Computed values

## (11-20)-oriented CsMgTlCl6 surface [P312], 13.3 Å film
PBEsol results
theoretical Eg: 1.86 eV

## Sc4Pb5Ge3 [Cm]
PBEsol results
theoretical Eg: 0.00 eV

## (10-11)-oriented Li2CaAg2As2 surface [R-3m], 11.2 Å film
HSE06 results
theoretical Eg: 0.67 eV

## SnZnSSe [P3m1], sheet, 2 layers
rVV10 results
theoretical Eg: 1.08 eV

## TaGeTe4 [Cmc21]
HSE06+D3(BJ) results
theoretical Eg: 0.00 eV

## (0001)-oriented Pt2AuAg3 surface [P-3m1], 21.2 Å film
HSE06 results
theoretical Eg: 0.00 eV

## Ag2In2Sn [P4/mbm], (100) surface, 16.4 Å film
r2SCAN results
theoretical Eg: 0.00 eV

## (010)-oriented MoIr5 surface [C2/m], 7.7 Å film
HSE12+SOC results
theoretical Eg: 0.00 eV

## BaPbHgO2Br2 [Cm]
r²SCAN+rVV10 results
theoretical Eg: 3.11 eV

## (111)-oriented Rb2ZrBr6 surface [Fm-3m], 6.1 Å film
r²SCAN+rVV10 results
theoretical Eg: 3.27 eV

## (001)-oriented Nb2Sn3 surface [Cmce], 10.6 Å film
HSE06 results
theoretical Eg: 0.00 eV

## CaAgF4 [I41/a]
PBEsol results
theoretical Eg: 0.00 eV

## (100)-oriented lanthanum vanadite surface [Pnma], 11.0 Å film
HSE06 results
remark: not the ground state; doubtful
theoretical Eg: 1.90 eV
expt.: bulk LaVO3 (Pnma): optical gap = 1.1 eV (at an unstated temperature)

## Y3PtPd2In3 [P-62m], (10-10) surface, 19.7 Å film
HSE12s results
theoretical Eg: 0.00 eV

## gallium selenide [Cm]
HSE06+D3(BJ) results
theoretical Eg: 1.70 eV
expt.: GaSe (layered): band gap = 2.05 eV (300 K, direct)

## (100)-oriented Ag2SnS2Te surface [Cmc2_1], 18.4 Å film
HISS results
theoretical Eg: 2.04 eV